MACE-MPA-0 (machine-learned potential) predicts that RuCuAl2 (P6_3mc, hexagonal) has an energy of formation of -0.35 eV per atom.
DFT-LDA gives Al5P2SbAs2 (C2, monoclinic) (remark: doubtful: it includes the strain energy of another functional's geometry) an energy of formation of -0.44 eV per atom.
DFT-LDA gives BaSi2 (P4_332, cubic) an energy of formation of -0.43 eV per atom. In the lab, BaSi2 (Pnma) shows a formation enthalpy of -140 kJ/mol (powder, Knudsen effusion vapour pressures).
HSE06 hybrid DFT gives antiperovskite Cu3ZnN (remark: doubtful: it includes the strain energy of another functional's geometry) an energy of formation of 0.32 eV per atom.